Benchmark for red bronze KMo3O9 (C2/m)

Volume. Calculations give 14.29 Å³/atom with PBE0, 13.86 Å³/atom with DFT (PBEsol), 13.66 Å³/atom with rev-vdW-DF2, 14.3 Å³/atom with hybrid DFT (HSE06), 13.52 Å³/atom with SCAN, 13.81 Å³/atom with r2SCAN+U, 13.74 Å³/atom with DFT (r2SCAN), 14.61 Å³/atom with AM05, 14.82 Å³/atom with B3LYP, 14.6 Å³/atom with revTPSS, 13.7 Å³/atom with vdW-DF-cx, 14.84 Å³/atom with DFT (PBE), 13.45 Å³/atom with r2SCAN+D4 and 12.77 Å³/atom with DFT-LDA. Experiment gives 13.59 Å³/atom (diffraction).